{"compound": "orthorhombic SrSi", "space_group": "Cmcm", "system": "same cell size and shape as BaSi", "method": "optB88-vdW", "density of states N(E) averaged over approximately EF ± 0.2 eV [states/eV per atom]": 0.373}
{"compound": "γ-MgAgSb", "system": "at 1.5 gigapascals", "method": "DFT-LDA", "density of states N(E) averaged over approximately EF ± 0.2 eV [states/eV per atom]": 0.153, "⟨vF⟩ [10⁵ m/s]": 7.289}
{"compound": "orthorhombic ZrTaSi", "space_group": "Ima2", "method": "r²SCAN", "density of states N(E) averaged over approximately EF ± 0.2 eV [states/eV per atom]": 0.512}
{"compound": "tetragonal TiZrC2", "space_group": "I41/amd", "system": "same cell size and shape as HfZrC2", "method": "PW91", "density of states N(E) averaged over approximately EF ± 0.2 eV [states/eV per atom]": 0.157}
{"compound": "hexagonal MoP", "space_group": "P-6m2", "method": "GGA-PBE", "density of states N(E) averaged over approximately EF ± 0.2 eV [states/eV per atom]": 0.404, "⟨vF⟩ [10⁵ m/s]": 6.047, "polarization-averaged intraband plasma energy [eV]": 5.387, "basal-plane Drude plasma energy ħω_p [eV]": 5.092, "bare c-axis plasma frequency ωp,c [eV]": 5.934, "directionally averaged resistivity–mean free path product [10⁻¹⁶ Ω m²]": 11.27}
{"compound": "tetragonal RhPtCu2", "space_group": "P4/mmm", "method": "GGA-PBEsol", "density of states N(E) averaged over approximately EF ± 0.2 eV [states/eV per atom]": 1.339, "⟨vF⟩ [10⁵ m/s]": 2.596, "spin polarisation near the Fermi level [%]": -25.81, "largest single-site spin moment (m_max) [μ_B]": 0.571}
{"compound": "L10 AuCu", "space_group": "P4/mmm", "experimental value": "AuCu (fcc, Fm-3m): Young's modulus 102.97 GPa (polycrystal)", "method": "GGA-PBEsol", "density of states N(E) averaged over approximately EF ± 0.2 eV [states/eV per atom]": 0.310, "⟨vF⟩ [10⁵ m/s]": 10.88, "G_Hill [GPa]": 36.46, "polycrystalline Young's modulus (Hill) [GPa]": 102.3, "C11 [GPa]": 206.1, "C12 [GPa]": 154.8}
{"compound": "B2 CoAl", "space_group": "Pm-3m", "system": "[110] axis strained uniaxially by +2.25%", "method": "r²SCAN", "density of states N(E) averaged over approximately EF ± 0.2 eV [states/eV per atom]": 0.365, "polarization-averaged intraband plasma energy [eV]": 3.766, "directionally averaged resistivity–mean free path product [10⁻¹⁶ Ω m²]": 19.91, "E(ε) − E(0) [meV/atom]": 6.226, "uniaxial stress (tension positive) [GPa]": 7.640}
{"compound": "TaAl2", "space_group": "I4/mmm", "method": "DFT-LDA", "density of states N(E) averaged over approximately EF ± 0.2 eV [states/eV per atom]": 0.636, "⟨vF⟩ [10⁵ m/s]": 5.476}
{"compound": "L12 Pt3Sn", "space_group": "Pm-3m", "system": "+2% biaxial strain in the (001) plane", "method": "GGA-PBEsol", "density of states N(E) averaged over approximately EF ± 0.2 eV [states/eV per atom]": 0.274, "⟨vF⟩ [10⁵ m/s]": 3.428, "polarization-averaged intraband plasma energy [eV]": 2.417, "basal-plane Drude plasma energy ħω_p [eV]": 2.324, "bare c-axis plasma frequency ωp,c [eV]": 2.593, "directionally averaged resistivity–mean free path product [10⁻¹⁶ Ω m²]": 33.19}
{"compound": "Ir", "experimental value": "Ir (Fm-3m): product of resistivity and mean free path 3.8 10⁻¹⁶ Ω m² (film, 295 K, by Fuchs' model, Fuchs-Sondheimer fit of resistivity against thickness)", "method": "GGA-PBE", "density of states N(E) averaged over approximately EF ± 0.2 eV [states/eV per atom]": 0.890, "⟨vF⟩ [10⁵ m/s]": 8.091, "polarization-averaged intraband plasma energy [eV]": 10.70, "directionally averaged resistivity–mean free path product [10⁻¹⁶ Ω m²]": 3.705}
{"compound": "tetragonal SrCd2Ge2", "space_group": "I4/mmm", "method": "DFT-LDA", "density of states N(E) averaged over approximately EF ± 0.2 eV [states/eV per atom]": 0.404}
{"compound": "NbRh2Al", "space_group": "P4/mmm", "method": "DFT-LDA", "density of states N(E) averaged over approximately EF ± 0.2 eV [states/eV per atom]": 0.537, "⟨vF⟩ [10⁵ m/s]": 5.723}
{"compound": "rhombohedral AlVC2", "space_group": "R-3m", "method": "GGA-PBEsol", "density of states N(E) averaged over approximately EF ± 0.2 eV [states/eV per atom]": 0.254, "⟨vF⟩ [10⁵ m/s]": 5.276, "G_Hill [GPa]": 153.0, "polycrystalline Young's modulus (Hill) [GPa]": 383.6, "C11 [GPa]": 492.3, "C12 [GPa]": 132.6}
{"compound": "tetragonal TaNbN", "space_group": "P4/nmm", "method": "DFT-LDA", "density of states N(E) averaged over approximately EF ± 0.2 eV [states/eV per atom]": 0.546}
{"compound": "trigonal GaSbBP3", "space_group": "P3m1", "system": "same cell size and shape as GaAlBP3", "method": "GGA-PBEsol", "density of states N(E) averaged over approximately EF ± 0.2 eV [states/eV per atom]": 0.509}
{"compound": "tetragonal RuAlN2", "space_group": "P-4m2", "method": "optB88-vdW", "density of states N(E) averaged over approximately EF ± 0.2 eV [states/eV per atom]": 0.689, "⟨vF⟩ [10⁵ m/s]": 2.427, "spin polarisation near the Fermi level [%]": -55.56, "largest single-site spin moment (m_max) [μ_B]": 0.375}
{"compound": "B2 LaCd", "method": "GGA-PBEsol", "density of states N(E) averaged over approximately EF ± 0.2 eV [states/eV per atom]": 1.281, "⟨vF⟩ [10⁵ m/s]": 3.292, "G_Hill [GPa]": 18.55, "polycrystalline Young's modulus (Hill) [GPa]": 49.60, "C11 [GPa]": 59.33, "C12 [GPa]": 46.37}
{"compound": "bcc K", "system": "at 1 gigapascals", "experimental value": "K (Im-3m) at ambient pressure: plasma energy 3.84 eV (300 K, extrapolated from infrared, Drude fit from infrared)", "method": "r²SCAN", "density of states N(E) averaged over approximately EF ± 0.2 eV [states/eV per atom]": 0.651, "⟨vF⟩ [10⁵ m/s]": 9.058, "polarization-averaged intraband plasma energy [eV]": 4.547, "directionally averaged resistivity–mean free path product [10⁻¹⁶ Ω m²]": 20.22}
{"compound": "delta′-NbN", "space_group": "P63/mmc", "method": "GGA-PBE", "density of states N(E) averaged over approximately EF ± 0.2 eV [states/eV per atom]": 0.204, "⟨vF⟩ [10⁵ m/s]": 4.525}
{"compound": "SrB2", "space_group": "P6/mmm", "method": "GGA-PBEsol", "density of states N(E) averaged over approximately EF ± 0.2 eV [states/eV per atom]": 0.493, "⟨vF⟩ [10⁵ m/s]": 4.146, "polarization-averaged intraband plasma energy [eV]": 4.589, "basal-plane Drude plasma energy ħω_p [eV]": 4.941, "bare c-axis plasma frequency ωp,c [eV]": 3.788, "directionally averaged resistivity–mean free path product [10⁻¹⁶ Ω m²]": 11.60}
{"compound": "tetragonal RuIr", "space_group": "P4/mmm", "method": "r²SCAN", "density of states N(E) averaged over approximately EF ± 0.2 eV [states/eV per atom]": 0.868, "⟨vF⟩ [10⁵ m/s]": 7.129, "polarization-averaged intraband plasma energy [eV]": 10.10, "basal-plane Drude plasma energy ħω_p [eV]": 10.14, "bare c-axis plasma frequency ωp,c [eV]": 10.01, "directionally averaged resistivity–mean free path product [10⁻¹⁶ Ω m²]": 3.953}
{"compound": "NbTiMo2", "space_group": "Cmmm", "method": "GGA-PBEsol", "density of states N(E) averaged over approximately EF ± 0.2 eV [states/eV per atom]": 1.042, "⟨vF⟩ [10⁵ m/s]": 3.953, "G_Hill [GPa]": 68.44, "polycrystalline Young's modulus (Hill) [GPa]": 185.1, "polarization-averaged intraband plasma energy [eV]": 6.721, "directionally averaged resistivity–mean free path product [10⁻¹⁶ Ω m²]": 6.287}
{"compound": "TlSe-type TlInTe2", "system": "same cell size and shape as TlInSe2", "method": "GGA-PBEsol", "density of states N(E) averaged over approximately EF ± 0.2 eV [states/eV per atom]": 0.060}
{"compound": "trigonal AlNbCP", "space_group": "P3m1", "method": "GGA-PBEsol", "density of states N(E) averaged over approximately EF ± 0.2 eV [states/eV per atom]": 0.352, "⟨vF⟩ [10⁵ m/s]": 5.351, "G_Hill [GPa]": 48.42, "polycrystalline Young's modulus (Hill) [GPa]": 130.1, "C11 [GPa]": 228.8, "C12 [GPa]": 164.6}
{"compound": "WRu2Pt", "space_group": "Fm-3m", "method": "WC", "density of states N(E) averaged over approximately EF ± 0.2 eV [states/eV per atom]": 1.036, "⟨vF⟩ [10⁵ m/s]": 3.842}
{"compound": "hexagonal close-packed Lu", "method": "GGA-PBE", "remark": "doubtful: the k-mesh, or the interpolation on it, may be too coarse", "density of states N(E) averaged over approximately EF ± 0.2 eV [states/eV per atom]": 1.736}
{"compound": "TiAl", "space_group": "I41/amd", "method": "GGA-PBEsol", "remark": "doubtful: the average over energy may be far from the value at the Fermi level itself, and can even change the other way", "density of states N(E) averaged over approximately EF ± 0.2 eV [states/eV per atom]": 0.592}
{"compound": "hcp Re", "space_group": "P63/mmc", "method": "GGA-PBE", "density of states N(E) averaged over approximately EF ± 0.2 eV [states/eV per atom]": 0.809, "⟨vF⟩ [10⁵ m/s]": 4.966}
{"compound": "hcp Mg", "space_group": "P63/mmc", "system": "at 8 GPa", "method": "r²SCAN", "density of states N(E) averaged over approximately EF ± 0.2 eV [states/eV per atom]": 0.327, "⟨vF⟩ [10⁵ m/s]": 9.821, "polarization-averaged intraband plasma energy [eV]": 7.215, "basal-plane Drude plasma energy ħω_p [eV]": 7.040, "bare c-axis plasma frequency ωp,c [eV]": 7.552, "directionally averaged resistivity–mean free path product [10⁻¹⁶ Ω m²]": 10.61}
{"compound": "hexagonal PtCu", "space_group": "P-6m2", "system": "same cell size and shape as AlCu", "method": "GGA-PBEsol", "remark": "doubtful", "density of states N(E) averaged over approximately EF ± 0.2 eV [states/eV per atom]": 0.473}
{"compound": "Mo2CGe", "space_group": "P63/mmc", "system": "on the lattice of Ti2CGe", "method": "GGA-PBEsol", "density of states N(E) averaged over approximately EF ± 0.2 eV [states/eV per atom]": 0.562}